DFT results

lithium indate (LiInO$_{2}$) (P3m1); mTASK; calculated energy band gap: 4.40 eV [experiment: LiInO2 (tetragonal, I41/amd): band gap 4.0 eV (powder, UV-vis diffuse reflectance)]
Zn$_{2}$CdO$_{3}$ (Immm); AM05; calculated energy band gap: 0.16 eV
CuScSe$_{2}$ (P4/mmm); HSE06; calculated energy band gap: 0.00 eV
Sn$_{2}$Ge$_{3}$SiN$_{8}$ (R3m), -0.75% [0001] uniaxial strain; r²SCANh; calculated energy band gap: 2.81 eV
Ti$_{2}$NiAg (Fm$\bar{3}$m); PBEsol+DMFT; calculated energy band gap: 0.00 eV
cubic calcium zirconium hexafluoride (Fm$\bar{3}$m); r²SCAN+rVV10+SOC; calculated energy band gap: 7.68 eV
Li$_{2}$HgSiS$_{3}$Se (Cm); GW (G0W0 from PBE); calculated energy band gap: 2.73 eV
IrSiSe (P2$_{1}$/c), using the IrSiTe cell parameters; HSE06; calculated energy band gap: 1.40 eV